First-principles data

* KHgAs (space group P63/mmc): HSEsol computed energy band gap 0.00 eV [measured: band gap = 0.14 eV (single crystal, thermal activation fit of resistivity)]
* MgSiO3 (space group C2/m), (100) surface, 6.2 Å film: HSE06@PBE computed energy band gap 6.70 eV [measured: bulk MgSiO3 (enstatite, Pbca): band gap = 8.8 eV (300 K, normal-incidence specular reflectance)]
* tetragonal BaPbSr<sub>2</sub>Sn<sub>4</sub>O<sub>12</sub> (space group P4/mmm): PBE0@PBE computed energy band gap 3.74 eV
* orthorhombic Sb<sub>2</sub>Se<sub>3</sub> (space group Pnma): PBE0@PBE computed energy band gap 1.87 eV [measured: band gap = 1.2 eV (orthorhombic, 0 K, approximate)]
* monoclinic GaScAl<sub>2</sub>B<sub>2</sub>N<sub>6</sub> (space group Cm): HSE06 hybrid DFT computed energy band gap 4.12 eV
* rhombohedral AuAgI<sub>2</sub>(11-20) surface (space group R3m), 9.1 Å film: PBE0@PBE (remark: doubtful: the cells may differ in a second way, such as a distortion that only some of them made, so their differences needn't come from the stated change) computed energy band gap 3.42 eV
* HgSbS<sub>3</sub>, ultrathin sheet: DFT (PBE) computed energy band gap 1.28 eV
* trigonal CdZnSeTe(11-20) surface (space group P3m1), 4.3 Å film: DFT (PBE) computed energy band gap 2.36 eV
* rhombohedral B<sub>2</sub>NP (space group R3m): HSE06 hybrid DFT computed energy band gap 1.01 eV
* cubic VFeBi (space group F-43m): DFT-LDA computed energy band gap 0.30 eV
* orthorhombic SnSeS(110) surface (space group Imma), 10.8 Å film: r2SCAN meta-GGA computed energy band gap 0.85 eV [measured: SnSeS (alloy, P-3m1): band gap = 1.59 eV (nanostructure, diffuse reflectance)]
* Rb2Sn2O3 (space group R-3m): DFT-LDA computed energy band gap 0.75 eV
* monoclinic MgZnBr<sub>4</sub> (space group C2/m), ultrathin sheet, 3 layers: PBEsol+D3(BJ) computed energy band gap 3.33 eV
* Al3InP4 (space group P-43m): WC computed energy band gap 1.70 eV
* rhombohedral Al<sub>2</sub>NP(11-20) surface (space group R3m), 5.2 Å film: DFT (PBEsol) computed energy band gap 0.78 eV
* hexagonal NiCu(11-20) surface (space group P-6m2), 3.7 Å film: DFT-LDA computed energy band gap 0.00 eV
* ZnGeBr6 (space group R3), sheet, 5 layers: HSE06@PBE computed energy band gap 2.31 eV
* monoclinic MoAs<sub>2</sub> (space group C2/m): r2SCAN meta-GGA computed energy band gap 0.00 eV [measured: band gap = 0 eV (a metal, no gap)]
* monoclinic LuSc<sub>5</sub>Ta<sub>2</sub>O<sub>14</sub> (space group C2): DFT (PBEsol) computed energy band gap 3.36 eV
* cubic ZnCdIn<sub>4</sub>O<sub>8</sub> (space group F-43m): revPBE+D3 computed energy band gap 1.08 eV
* ZnTe (space group F-43m): B3LYP computed energy band gap 2.33 eV [measured: band gap = 2.26 eV (bulk)]
* InAl<sub>2</sub>P<sub>3</sub>, (010)-oriented slab, about 12 Å thick ({110} on the underlying cubic axes): HSE06@PBE computed energy band gap 1.79 eV
* trigonal In<sub>2</sub>SeS (space group P-3m1): PBE+D3(BJ) computed energy band gap 0.59 eV
* WSTe (space group P-3m1), sheet, 3 layers: HSE06@PBE computed energy band gap 0.75 eV
* rhombohedral NaMoSO (space group R3m): DFT (PBEsol) computed energy band gap 0.00 eV
* tetragonal CdSiBi<sub>2</sub> (space group I-42d): PW91 computed energy band gap 0.00 eV
* Rh2O3(II)-type In<sub>2</sub>O<sub>3</sub>(010) surface, 5.5 Å film: PBE0@PBE computed energy band gap 2.71 eV [measured: bulk In2O3 (cubic, Ia-3): band gap = 2.8 eV (direct)]
* orthorhombic HfZr<sub>2</sub>CN<sub>2</sub> (space group Immm): DFT (PBE) computed energy band gap 0.00 eV
* hexagonal La<sub>2</sub>Ni<sub>2</sub>I(11-20) surface (space group P-6m2), 6.1 Å film: r2SCAN meta-GGA computed energy band gap 0.00 eV
* monoclinic HfZrNbGeO<sub>8</sub> (space group Pm): r2SCAN meta-GGA computed energy band gap 0.00 eV
* InSbS2Te, sheet: DFT (PBEsol) computed energy band gap 0.84 eV
* Ga2AlPAs2 (space group P3m1), (11-20) surface, 4.0 Å film: SCAN computed energy band gap 2.07 eV